DFT results

Within MACE-MPA-0 (machine-learned potential), Gd2NiZn3 [Pmm2] is found to have a Voigt–Reuss–Hill shear modulus of 22.45 GPa, a Hill-averaged Young's modulus of 59.98 GPa, a Poisson's ratio ν_H in the Hill approximation of 0.336, a speed of sound (longitudinal, polycrystalline) of 3.419 km s⁻¹, a transverse sound velocity v_t of the polycrystalline aggregate of 1.700 km s⁻¹ and a Θ_D (elastic) of 208.3 K.

Within MACE-MPA-0 (machine-learned potential), TlRbLa2O4 [P-6m2] is found to have a Voigt–Reuss–Hill shear modulus of 21.67 GPa, a Hill-averaged Young's modulus of 58.54 GPa, an elastic tensor component C11 of 122.0 GPa, an elastic tensor component C12 of 72.46 GPa, an elastic tensor component C13 of 28.38 GPa and an elastic tensor component C33 of 101.3 GPa.

Sc8Ge4TeSe3 [R-3m] was studied in PET-OMat-S (machine-learned potential), where its Voigt–Reuss–Hill shear modulus equals 40.25 GPa, its Hill-averaged Young's modulus equals 101.2 GPa, its elastic tensor component C11 equals 115.9 GPa, its elastic tensor component C12 equals 41.02 GPa, its elastic tensor component C13 equals 49.11 GPa and its elastic tensor component C33 equals 114.8 GPa.

Within PET-MAD-S 1.6 (machine-learned potential), Sn2LaPt [Cmcm] is found to have a Voigt–Reuss–Hill shear modulus of 19.10 GPa, a Hill-averaged Young's modulus of 52.46 GPa, a Poisson's ratio ν_H in the Hill approximation of 0.373, a speed of sound (longitudinal, polycrystalline) of 3.114 km s⁻¹, a transverse sound velocity v_t of the polycrystalline aggregate of 1.400 km s⁻¹ and a Θ_D (elastic) of 162.2 K.

Within EAM (force field), Ta6Pt7 [R-3m] is found to have a Voigt–Reuss–Hill shear modulus of 45.68 GPa, a Hill-averaged Young's modulus of 126.9 GPa, an elastic tensor component C11 of 263.3 GPa, an elastic tensor component C12 of 157.6 GPa, an elastic tensor component C13 of 152.0 GPa and an elastic tensor component C33 of 260.4 GPa.

PdAgZnAl [P-43m] was studied in MACE-MPA-0 (machine-learned potential), where its Voigt–Reuss–Hill shear modulus equals 27.59 GPa, its Hill-averaged Young's modulus equals 76.36 GPa, its largest normal-mode wavenumber at the simulation cell's Brillouin-zone center equals 254.7 cm^-1, its relative energy vs. F-43m ordering equals -9.904 meV atom⁻¹, its Poisson's ratio ν_H in the Hill approximation equals 0.384 and its speed of sound (longitudinal, polycrystalline) equals 4.195 km s⁻¹.

Co2Cu4Al5In3 [C2] was studied in PET-OMat-S (machine-learned potential), where its Voigt–Reuss–Hill shear modulus equals 49.96 GPa, its Hill-averaged Young's modulus equals 129.3 GPa, its Poisson's ratio ν_H in the Hill approximation equals 0.294, its speed of sound (longitudinal, polycrystalline) equals 5.136 km s⁻¹, its transverse sound velocity v_t of the polycrystalline aggregate equals 2.776 km s⁻¹ and its Θ_D (elastic) equals 369.4 K.

Sr2BiNbO6 [C2/m] (using the Ba2BiNbO6 cell parameters) was studied in GGA-PBEsol, where its Voigt–Reuss–Hill shear modulus equals 42.64 GPa, its Hill-averaged Young's modulus equals 112.3 GPa, its Poisson's ratio ν_H in the Hill approximation equals 0.317, its speed of sound (longitudinal, polycrystalline) equals 5.087 km s⁻¹ and its transverse sound velocity v_t of the polycrystalline aggregate equals 2.634 km s⁻¹.

HfZrTi2V2Ru2 [P-4m2] (using the HfZrTi2Mn2Ru2 cell parameters) was studied in r²SCAN (remark: doubtful), where its Voigt–Reuss–Hill shear modulus equals 83.45 GPa, its Hill-averaged Young's modulus equals 219.5 GPa, its elastic tensor component C11 equals 305.4 GPa, its elastic tensor component C12 equals 154.4 GPa, its elastic tensor component C13 equals 133.5 GPa and its elastic tensor component C33 equals 328.0 GPa.

zinc-blende SnGe was studied in PET-OMAD-S (machine-learned potential), where its Voigt–Reuss–Hill shear modulus equals 25.38 GPa, its Hill-averaged Young's modulus equals 64.96 GPa, its relative energy E_rel (reference: P21 structure) equals -67.03 meV atom⁻¹, its Poisson's ratio ν_H in the Hill approximation equals 0.280, its Vickers hardness H_V from an empirical formula equals 3.832 GPa and its speed of sound (longitudinal, polycrystalline) equals 3.860 km s⁻¹.

IrAl2 [Fm-3m] was studied in MACE-MPA-0 (machine-learned potential), where its Voigt–Reuss–Hill shear modulus equals 44.15 GPa, its Hill-averaged Young's modulus equals 119.7 GPa, its elastic tensor component C11 equals 180.4 GPa, its elastic tensor component C12 equals 117.5 GPa, its elastic tensor component C44 equals 55.38 GPa and its Poisson's ratio ν_H in the Hill approximation equals 0.356.

wurtzite zinc monosulfide was studied in DFT-LDA, where its Voigt–Reuss–Hill shear modulus equals 32.54 GPa, its Hill-averaged Young's modulus equals 87.52 GPa, its elastic tensor component C11 equals 137.9 GPa, its elastic tensor component C12 equals 75.85 GPa and its elastic tensor component C13 equals 62.60 GPa. In experiments on it, the shear modulus is 33.3 GPa (single crystal), the Young's modulus is 87.3 GPa (single crystal), the C11 is 131.2 GPa, the C12 is 59 GPa (single crystal, ultrasonic) and the C13 is 50.9 GPa.

Within SevenNet-l3i5 (machine-learned potential), Sc2AlCo3 [R-3m] (on the lattice of Sc2FeCo3) is found to have a Voigt–Reuss–Hill shear modulus of 38.65 GPa, a Hill-averaged Young's modulus of 107.1 GPa, an elastic tensor component C11 of 224.8 GPa, an elastic tensor component C12 of 124.4 GPa, an elastic tensor component C13 of 124.3 GPa and an elastic tensor component C33 of 212.2 GPa.

Within MACE-MPA-0 (machine-learned potential), Ti5MoRh4 [P4/mmm] is found to have a Voigt–Reuss–Hill shear modulus of 42.03 GPa, a Hill-averaged Young's modulus of 116.4 GPa, an elastic tensor component C11 of 209.2 GPa, an elastic tensor component C12 of 161.2 GPa, an elastic tensor component C13 of 135.2 GPa and an elastic tensor component C33 of 232.6 GPa.

Within EAM (force field), Ag7Ni [C2/m] is found to have a Voigt–Reuss–Hill shear modulus of 33.54 GPa, a Hill-averaged Young's modulus of 91.28 GPa, a Poisson's ratio ν_H in the Hill approximation of 0.361, a speed of sound (longitudinal, polycrystalline) of 3.880 km s⁻¹, a transverse sound velocity v_t of the polycrystalline aggregate of 1.810 km s⁻¹ and a Θ_D (elastic) of 238.3 K.

Within EAM (force field), CoPt2Cu [P4/mmm] is found to have a Voigt–Reuss–Hill shear modulus of 59.67 GPa, a Hill-averaged Young's modulus of 163.8 GPa, an elastic tensor component C11 of 311.4 GPa, an elastic tensor component C12 of 147.8 GPa, an elastic tensor component C13 of 193.2 GPa and an elastic tensor component C33 of 239.2 GPa.

Zn3STe2 [Imm2] was studied in PET-OMat-S (machine-learned potential), where its Voigt–Reuss–Hill shear modulus equals 24.74 GPa, its Hill-averaged Young's modulus equals 63.31 GPa, its Poisson's ratio ν_H in the Hill approximation equals 0.280, its speed of sound (longitudinal, polycrystalline) equals 3.976 km s⁻¹, its transverse sound velocity v_t of the polycrystalline aggregate equals 2.198 km s⁻¹ and its Θ_D (elastic) equals 245.7 K.

ZrNbAg12Sb2 [I4/mmm] (on the lattice of ZrNbPd12Sb2) was studied in PET-OMat-S (machine-learned potential), where its Voigt–Reuss–Hill shear modulus equals 42.11 GPa, its Hill-averaged Young's modulus equals 118.0 GPa, its elastic tensor component C11 equals 220.1 GPa, its elastic tensor component C12 equals 188.8 GPa, its elastic tensor component C13 equals 183.7 GPa and its elastic tensor component C33 equals 232.9 GPa.

Within GAM, LaScCu2O4 [P-3m1] is found to have a Voigt–Reuss–Hill shear modulus of 29.28 GPa, a Hill-averaged Young's modulus of 80.15 GPa, an elastic tensor component C11 of 137.3 GPa, an elastic tensor component C12 of 68.05 GPa and an elastic tensor component C13 of 72.25 GPa.

Within EAM (force field), FeCoNi14 [Amm2] is found to have a Voigt–Reuss–Hill shear modulus of 73.91 GPa, a Hill-averaged Young's modulus of 192.7 GPa, a Poisson's ratio ν_H in the Hill approximation of 0.304, a speed of sound (longitudinal, polycrystalline) of 5.445 km s⁻¹, a transverse sound velocity v_t of the polycrystalline aggregate of 2.891 km s⁻¹ and a Θ_D (elastic) of 432.6 K.

Within MACE-MPA-0 (machine-learned potential), Cd4MgS3Te2 [Cm] is found to have a Voigt–Reuss–Hill shear modulus of 14.42 GPa, a Hill-averaged Young's modulus of 38.93 GPa, a Poisson's ratio ν_H in the Hill approximation of 0.350, a speed of sound (longitudinal, polycrystalline) of 3.673 km s⁻¹, a transverse sound velocity v_t of the polycrystalline aggregate of 1.764 km s⁻¹ and a Θ_D (elastic) of 190.9 K.

Within GGA-PBEsol, Pd6AuAg [P4/mmm] (on the lattice of Pd6AuCu) is found to have a Voigt–Reuss–Hill shear modulus of 69.78 GPa, a Hill-averaged Young's modulus of 190.4 GPa, an elastic tensor component C11 of 287.6 GPa, an elastic tensor component C12 of 203.5 GPa, an elastic tensor component C13 of 209.3 GPa and an elastic tensor component C33 of 286.3 GPa.

Within r²SCAN, Ba3SnO4 [Pmm2] is found to have a Voigt–Reuss–Hill shear modulus of 31.91 GPa, a Hill-averaged Young's modulus of 83.19 GPa, a Poisson's ratio ν_H in the Hill approximation of 0.303, a speed of sound (longitudinal, polycrystalline) of 4.249 km s⁻¹ and a transverse sound velocity v_t of the polycrystalline aggregate of 2.257 km s⁻¹.

Fe3IrN [Pm-3m] was studied in PET-OMat-S (machine-learned potential), where its Voigt–Reuss–Hill shear modulus equals 63.56 GPa, its Hill-averaged Young's modulus equals 168.5 GPa, its elastic tensor component C11 equals 267.2 GPa, its elastic tensor component C12 equals 107.9 GPa, its elastic tensor component C44 equals 54.62 GPa and its Poisson's ratio ν_H in the Hill approximation equals 0.326.

TaMoCo5Pt [C2] was studied in EAM (force field), where its Voigt–Reuss–Hill shear modulus equals 46.92 GPa, its Hill-averaged Young's modulus equals 129.2 GPa, its largest normal-mode wavenumber at the simulation cell's Brillouin-zone center equals 287.9 cm^-1, its relative energy vs. Amm2 ordering equals 1.379 meV atom⁻¹, its Poisson's ratio ν_H in the Hill approximation equals 0.377 and its speed of sound (longitudinal, polycrystalline) equals 4.361 km s⁻¹.

Within SevenNet-0+D3(BJ) (machine-learned potential), Sr2TeI2 [R-3m] is found to have a Voigt–Reuss–Hill shear modulus of 8.51 GPa, a Hill-averaged Young's modulus of 22.09 GPa, an elastic tensor component C11 of 37.50 GPa, an elastic tensor component C12 of 13.28 GPa, an elastic tensor component C13 of 11.53 GPa and an elastic tensor component C33 of 22.21 GPa.

baddeleyite-type TiO2 [P21/c] was studied in GGA-PBEsol, where its Voigt–Reuss–Hill shear modulus equals 102.2 GPa, its Hill-averaged Young's modulus equals 261.5 GPa, its Poisson's ratio ν_H in the Hill approximation equals 0.279, its speed of sound (longitudinal, polycrystalline) equals 8.479 km s⁻¹ and its transverse sound velocity v_t of the polycrystalline aggregate equals 4.697 km s⁻¹. In the lab, TiO2 (P42/mnm) shows a Poisson's ratio of 0.28 (296 K, purity 99.6%, sample density 4.01 g/cm3) and a transverse speed of sound of 5.14 km/s (Voigt-Reuss-Hill average of measured elastic constants). In the lab, TiO2 (rutile, P42/mnm) shows a shear modulus of 109.48 GPa (single crystal, 298 K, Hill average from single-crystal constants, Brillouin scattering) and a longitudinal speed of sound of 9.21 km/s. In the lab, TiO2 (tetragonal) shows a Young's modulus of 287 GPa (293 K, polycrystal average from single-crystal data).

Co3Ag2Cu [C2/m] was studied in EAM (force field), where its Voigt–Reuss–Hill shear modulus equals 41.22 GPa, its Hill-averaged Young's modulus equals 112.9 GPa, its Poisson's ratio ν_H in the Hill approximation equals 0.369, its speed of sound (longitudinal, polycrystalline) equals 4.614 km s⁻¹, its transverse sound velocity v_t of the polycrystalline aggregate equals 2.101 km s⁻¹ and its Θ_D (elastic) equals 296.0 K.

Y3Ni2MnAl3 [P-62m] was studied in SevenNet-0 (machine-learned potential), where its Voigt–Reuss–Hill shear modulus equals 21.97 GPa, its Hill-averaged Young's modulus equals 60.20 GPa, its elastic tensor component C11 equals 98.44 GPa, its elastic tensor component C12 equals 57.20 GPa, its elastic tensor component C13 equals 72.62 GPa and its elastic tensor component C33 equals 96.06 GPa.

Within PET-OMat-S (machine-learned potential), Cd3Al2P4 [C2/c] is found to have a Voigt–Reuss–Hill shear modulus of 25.38 GPa, a Hill-averaged Young's modulus of 64.22 GPa, a Poisson's ratio ν_H in the Hill approximation of 0.265, a speed of sound (longitudinal, polycrystalline) of 4.348 km s⁻¹, a transverse sound velocity v_t of the polycrystalline aggregate of 2.457 km s⁻¹ and a Θ_D (elastic) of 287.8 K.

Al4Te3Se3 [Cm] was studied in MACE-MPA-0 (machine-learned potential), where its Voigt–Reuss–Hill shear modulus equals 15.07 GPa, its Hill-averaged Young's modulus equals 38.02 GPa, its Poisson's ratio ν_H in the Hill approximation equals 0.262, its speed of sound (longitudinal, polycrystalline) equals 3.451 km s⁻¹, its transverse sound velocity v_t of the polycrystalline aggregate equals 1.961 km s⁻¹ and its Θ_D (elastic) equals 207.0 K.

Within AM05, CsRbHg2SbP [P-3m1] is found to have a Voigt–Reuss–Hill shear modulus of 16.40 GPa, a Hill-averaged Young's modulus of 41.09 GPa, an elastic tensor component C11 of 71.49 GPa, an elastic tensor component C12 of 29.53 GPa, an elastic tensor component C13 of 11.09 GPa and an elastic tensor component C33 of 31.63 GPa.